hafnium indium carbide Hf₄InC₂ (Cmcm, orthorhombic) by DFT-r2SCAN => lowest principal value of ρe-ph at room temperature from the r2SCAN functional 22.28 μΩ-cm
platinum silicide Pt₄Si (P4/nmm, tetragonal) by r2SCAN+rVV10, from the optical spectrum => free-carrier plasma energy 5.54 eV
calcium lutetium oxide CaLu₂O₄ (Pnma, orthorhombic) by DD-RSH-CAM with spin-orbit coupling => computed DD-RSH-CAM minimum direct gap minus fundamental gap 0.00 eV
wurtzite ZnTe (P63mc) by DFT-HSE06 => computed minimum vertical gap between the valence and conduction bands 2.35 eV; vs expt.: ZnTe (P63mc): band gap = 2.3 eV (nanostructure, micro-photoluminescence of single nanowires at room temperature)
zirconium copper antimonide Zr₂CuSb₃ (P-4m2, tetragonal), wavelength: 830, thickness: 10 by r2SCAN+rVV10, from the optical spectrum => free-carrier plasma energy 3.62 eV
gallium telluride Ga₂Te₃ (Cc, monoclinic) by G0W0 with the Wannier-Mott model (from r2SCAN) (remark: estimated for the indirect exciton, with the direct one at 1.78 eV, and with the binding by the Wannier-Mott model) => computed G0W0+BSE optical gap 1.58 eV; vs expt.: Ga2Te3 (sphalerite, F-43m): band gap = 1.35 eV (298 K)
Cs2PdCl6 (Fm-3m) by r2SCAN+rVV10 => net magnetization 0.00 Bohr magnetons per atom
neodymium palladium antimonide Nd₃Pd₆Sb₅ (Pmmn, orthorhombic), (011) surface by DFT-r2SCAN => surface energy σ 0.84 J/m^2
barium strontium bismuth oxide BaSr₃Bi₂O (I4mm, tetragonal) by r2SCAN+rVV10 => net magnetization 0.00 Bohr magnetons per atom
copper magnesium iron oxide Cu₃MgFe₂O₈ (C2/m, monoclinic), temperature: 300 by Boltzmann equation in the hybrid HSE06 => HSE06-BTE average phonon linewidth normalized by frequency at room temperature 0.88 %, off-diagonal share of the lattice thermal conductivity at room temperature in an HSE06 BTE calculation 1.42 %
AlTaO4 (C2/m) by DFT-r2SCAN => enthalpy of formation -3.21 eV per atom
ordered Hf₀.₅Ti₁.₅N (Amm2, orthorhombic) by Ziman's formula (on r2SCAN's electron-phonon coupling, with PBEsol's spin-orbit correction) => phonon-limited TCR at room temperature (r2SCAN, including any SOC correction) 0.440 % per K
Fe2Co3Si (P-3m1) by DFT-r2SCAN => imaginary part of the interband dielectric function averaged over 800–2500 nm 12.1, average C_abs/V of a small sphere in water (λ = 700–1350 nm) 6.4 μm² per μm³, average C_abs/V of a small sphere in water (λ = 400–700 nm) 12.8 μm² per μm³
Cd₂SiS₄ (I-4, tetragonal) by r2SCAN+rVV10 => net magnetization 0.00 Bohr magnetons per atom
magnesium zinc selenide MgZn₂Se₃ (Imm2, orthorhombic), temperature: 300 by Boltzmann equation in PET-MAD, on a structure that the potential relaxed and DFT didn't => isotropic average of the lattice thermal conductivity κl at room temperature from MLP-based BTE calculations 14.88 W/m-K, BTE-calculated κ_latt in the direction of easiest heat flow at room temperature (ML interatomic potential) 15.82 W/m-K, lattice thermal conductivity along the least conductive direction at room temperature (BTE, machine-learned potential) 14.21 W/m-K, max-to-min anisotropy ratio of the phonon thermal conductivity at room temperature from BTE calculations with a machine-learned force field 1.11, orientation-averaged phonon thermal conductivity at room temperature excluding phonon-isotope scattering (BTE with MLIP force constants) 15.68 W/m-K, mean ratio of phonon linewidth to phonon frequency at room temperature from the Boltzmann equation with MLIP force constants 0.77 %; vs expt.: MgZn2Se3 (alloy, P63mc): thermal conductivity = 2.287 W/(m K) (295 K, photopyroelectric calorimetry)
YZnSn (P63/mmc) by r2SCAN+rVV10 => ħω_p,a 4.10 eV, ħω_p,b 4.10 eV, intraband plasma frequency for c-axis polarisation 4.99 eV, largest principal value of the plasma frequency tensor 4.99 eV
scandium cobalt germanide Sc₃Co₂Ge₃ (Cmcm, orthorhombic) by DFT-PBEsol => density 6.12 g/cm3, energy relative to the most stable decomposition products 18 meV per atom, DOS at the Fermi level 0.52 per eV per atom
AgIn2AsTe2 (I-4m2) by r2SCAN+rVV10, from the elastic constants => longitudinal sound velocity vl (polycrystalline average) 3.50 km/s, vt (polycrystal) 1.69 km/s, Debye temperature (TD) derived from the elastic tensor 177 K
beta-NbON by DFT-HSE06 => computed minimum vertical gap between the valence and conduction bands 2.94 eV, density 6.45 g/cm3, energy relative to the most stable decomposition products -24 meV per atom; vs expt.: NbON (P21/c): band gap = 2.1 eV (film)
magnesium beryllium telluride MgBeTe₂ (Pna2₁, orthorhombic) by DFT-r2SCAN => average volume per atom 27.8 Å3/atom
Fe2Ni3 (I4/mmm), (001) surface by DFT-r2SCAN => surface energy σ 2.41 J/m^2
strontium rhodium boride SrRh₆B₄ (P6/mmm, hexagonal) by r2SCAN, at 300 K with vibrations => r2SCAN volume at room temperature including vibrational effects 14.20 Å3/atom
yttrium telluride Y₂Te₃ (Fddd, orthorhombic) by DFT-r2SCAN => density 5.26 g/cm3, energy relative to the most stable decomposition products -97 meV per atom, energy of cohesion 4.71 eV per atom
strontium neodymium oxide Sr₃Nd₄O₉ (Cc, monoclinic) by r2SCAN0 => average volume per atom 15.3 Å3/atom
zinc indium aluminum telluride ZnInAlTe₄ (I-4, tetragonal) by Boltzmann equation in r2SCAN => off-diagonal fraction κOD/κL at room temperature (BTE, r2SCAN) 0.94 %, κph anisotropy (most conductive over least conductive direction) at room temperature in r2SCAN 1.18, lattice thermal conductivity along the least conductive direction at room temperature (r2SCAN) 4.54 W/m-K, r2SCAN average phonon linewidth-to-frequency ratio at room temperature 0.9 %, Tr(κL)/3 at room temperature from DFT (r2SCAN) and the Boltzmann transport equation 4.82 W/m-K
calcium manganese oxide Ca₂MnO₄ (I4/mmm, tetragonal) by r2SCAN with the gap of HSE06, with independent particles => 248 nm k value of the film 1.30, n_film(248 nm) 2.31
lanthanum bismuth telluride LaBi₃Te₆ (P2₁/m, monoclinic) by Boltzmann equation in r2SCAN+rVV10 => off-diagonal fraction κOD/κL at room temperature (BTE, r2SCAN) 16.16 %, max-to-min anisotropy ratio of the phonon thermal conductivity at room temperature from r²SCAN BTE calculations 2.80, minimum principal component of κph(300 K) from the BTE at the r²SCAN level 0.44 W/m-K, average phonon linewidth-to-frequency ratio at room temperature from the Boltzmann transport equation with r2SCAN 2.53 %, Tr(κL)/3 at room temperature from DFT (r2SCAN) and the Boltzmann transport equation 0.78 W/m-K
ordered Cs₀.₇₅K₀.₂₅S (Immm, orthorhombic) by a photodiode's simulation (drift-diffusion, with HSE06's gap and carriers and r2SCAN+rVV10's spectrum) => efficiency-bandwidth product 0.00 GHz, QE (λ = 850 nm) 0.00 %
NbVB4 (P6/mmm) by phonons alone in r2SCAN, at 300 K => r2SCAN electron mean free path at room temperature, including any spin-orbit correction 7.3 nm, intrinsic (phonon-limited) resistivity ρ at room temperature 10.50 μΩ-cm
intermetallic CaZn₂ (Imma, orthorhombic) by DFT-r2SCAN => density 4.59 g/cm3, energy relative to the most stable decomposition products -35 meV per atom, energy of cohesion 1.99 eV per atom, DOS at the Fermi level 0.46 per eV per atom
potassium rhodium antimonide KRh₄Sb₁₂ (Im-3, cubic), (110) surface by DFT-r2SCAN => surface energy σ 0.82 J/m^2
CaLaMnWO₆ (Pc, monoclinic) by r2SCAN+U => density 6.72 g/cm3